DFT results

stishovite (silica) by r2SCAN (remark: without LO-TO splitting) => highest zone-center phonon 957 cm-1 [experiment: highest zone-centre phonon = 967 cm⁻¹ (rutile (stishovite), Raman scattering)]